First-principles data

With DFT-r2SCAN, we obtain for L12 Ni$_3$Fe (Pm$\bar{3}$m) (-1% [110] uniaxial strain) a density of states within about 0.2 eV of the Fermi level of 0.587 states/eV per atom, a mean Fermi velocity of 3.883 10⁵ m/s, a spin polarisation near the Fermi level of -55.57 %, a largest spin moment on one atom of 3.206 μB, an energy relative to the unstrained cell of 1.075 meV/atom and a uniaxial stress, positive in tension of -3.159 GPa. When unstrained Fe0.25Ni0.75 (Pm-3m) is measured, the ordered moment is 3.1 μB (single crystal, for Fe, 300 K, atomically ordered, neutron scattering).
With LDA+SOC, we obtain for Hf$_4$RhPd (P4/mmm) a theoretical band gap of 0.0 eV.
With vdW-DF3-opt1, we obtain for rutile PbO$_2$ a lowest optical phonon at the zone centre (negative if imaginary) of -57.80 cm⁻¹.
Calculations on LiLuC$_2$O$_6$ (R$\bar{3}$) with DFT-r2SCAN yield a lowest optical phonon at the zone centre (negative if imaginary) of 102.0 cm⁻¹, a mean electronic relative permittivity of 2.883, a long-wavelength refractive index (mean over directions) of 1.698 and a birefringence (extraordinary less ordinary index) of -0.215.
With WC, we obtain for La$_2$Co$_3$Ni (R$\bar{3}$m) a magnetic moment of 0.2 μB/atom.
Calculations on YHfNO$_2$ (I2$_1$2$_1$2$_1$) with r2SCAN+D3(BJ) yield a mean electronic relative permittivity of 5.407 and a long-wavelength refractive index (mean over directions) of 2.325.
With HISS, we obtain for Th$_2$NSbO (P3m1) (fixed Th$_2$NAsO cell) a theoretical smallest direct gap of 1.039 eV.
With optB88-vdW, we obtain for TiCuZnSn (Pmmm) a density of states within about 0.2 eV of the Fermi level of 0.452 states/eV per atom and a mean Fermi velocity of 4.504 10⁵ m/s.
Calculations on ordered Rb$_{0.5}$K$_{0.5}$Cl (R$\bar{3}$m) with DFT-HSE06 yield a volume of 34 Å³/atom.
Calculations on YPtAu$_2$ (I4/mmm) with DFT (LDA) (remark: doubtful: it includes the strain energy of another functional's geometry) yield a formation energy of -0.8 eV/atom.
Calculations on TiAu$_2$ (I4/mmm) (+2.4% [100] uniaxial strain) with MACE-MPA-0 (machine-learned potential) (remark: without LO-TO splitting) yield a highest zone-center phonon of 199 cm-1.
With DFT-HSE06, we obtain for LaY$_2$LuO$_6$ (P3m1) (-1% biaxial strain parallel to (0001)) a volume of 14 Å³/atom.
With PET-OMat-S+D3(BJ) (machine-learned potential), we obtain for AsSBr (P-1) a volume of 25 Å³/atom.
With PET-MAD-S 1.6 (machine-learned potential), we obtain for Pb$_3$SnS$_4$ (C2/m) a formation energy of -0.6 eV/atom.
With DFT-PBEsol, we obtain for SnCd3STe3 (Pm) a density of 6.853 g/cm³, a mean distance to the nearest neighbour of 2.801 Å, a lattice constant a of 4.236 Å, a lattice constant b of 8.424 Å, a lattice constant c of 5.912 Å and a β of the conventional cell of 90.32 °.
With PET-OMat-S+D3(BJ) (machine-learned potential), we obtain for ordered In$_{0.25}$Ga$_{0.75}$Te$_{0.75}$Se$_{0.25}$ (P3m1) (-0.75% biaxial strain parallel to (0001)) an energy relative to the unstrained cell of 0.878 meV/atom and a mean in-plane stress, positive in tension of -0.642 GPa.
Calculations on Ni$_2$PdIn (P4/mmm) with OFR2 (remark: doubtful) yield a mean Fermi velocity of 2.787 10⁵ m/s.
Calculations on Ga2Se2Te (R-3m) (+1% biaxial strain in the (0001) plane) with rVV10 yield a lowest optical phonon at the zone centre (negative if imaginary) of -53.07 cm⁻¹.
Calculations on Hf2V3Pt (R-3m) with MACE-MPA-0 (machine-learned potential) yield an elastic constant C44 of 58.45 GPa, a Poisson's ratio (Hill average) of 0.362, a longitudinal speed of sound in a polycrystal of 4.502 km/s, a transverse speed of sound in a polycrystal of 2.094 km/s and an elastic Debye temperature of 276.1 K.
Calculations on NbVMo$_2$ (P4/mmm) with DFT-PBEsol yield a resistivity times mean free path, ρλ (mean over directions) of 6.148 10⁻¹⁶ Ω m², a resistivity times mean free path, ρλ (in the basal plane) of 6.232 10⁻¹⁶ Ω m², a resistivity times mean free path, ρλ (along c) of 5.987 10⁻¹⁶ Ω m², a Poisson's ratio (Hill average) of 0.340, a longitudinal speed of sound in a polycrystal of 6.150 km/s and a transverse speed of sound in a polycrystal of 3.030 km/s.
With PBEsol+D3(BJ), we obtain for ordered AlP$_{0.25}$As$_{0.75}$ (R3m) ((0001) biaxial strain, ε$_∥$ = +2%, ε$_⊥$ = 0) a theoretical smallest direct gap of 1.801 eV.
With rigid-ion Morse (force field), we obtain for titanite-type CaGe$_2$O$_5$ (C2/c) a volume of 12 Å³/atom. Experiment gives CaGe2O5 (P1) a volume of 11.28 Å³/atom (diffraction).
Calculations on 15R-SiC (R3m) (+0.8% uniaxial strain along [11-20]) with DFT-PBEsol yield a theoretical smallest direct gap of 3.130 eV. In the lab, unstrained SiC (3C, F-43m) shows a smallest direct gap of 6.0 eV (298 K).
Calculations on Zr$_2$VCrGe$_2$ (Immm) with r2SCAN+rVV10 (remark: doubtful) yield a spin polarisation near the Fermi level of 14.08 % and a largest spin moment on one atom of 2.750 μB.